1. delta-GaSe in P63mc, sheet, 3 layers: HSE06@PBE calculated VBM–CBM gap 2.14 eV; vs measured: GaSe (P63mc): band gap 2.3 eV (film, 3 layers, 77 K, scanning tunnelling spectroscopy)
2. MgHgZn2S4 in Pm: HSE06@PBE calculated VBM–CBM gap 2.22 eV
3. ordered In0.5Ga0.5Se in P-3m1, trigonal, 2D form, 1L: HSE06@PBE calculated VBM–CBM gap 2.35 eV
4. (010)-oriented ordered Ga0.25Al0.75P0.25Sb0.75 surface in Cm, monoclinic, 4.2-Å-thick slab: PW91 calculated VBM–CBM gap 1.54 eV
5. (010)-oriented Ta3CN2 surface in Amm2, orthorhombic, 4.6-Å-thick slab: DFT (r2SCAN) calculated VBM–CBM gap 0.00 eV
6. Au, (111) surface slab, ~7 Å thick, outermost Au replaced by Fe: DFT-PBEsol calculated VBM–CBM gap 0.00 eV
7. (001)-oriented fcc Li surface, 17.2-Å-thick slab: DFT-PBE calculated VBM–CBM gap 0.00 eV; vs measured: bulk Li (phase not stated): band gap 0 eV (a metal, no gap)
8. (100)-oriented intermetallic TiMoCu2 surface in Pmn21, orthorhombic, 4.4-Å-thick slab: DFT-PBE calculated VBM–CBM gap 0.00 eV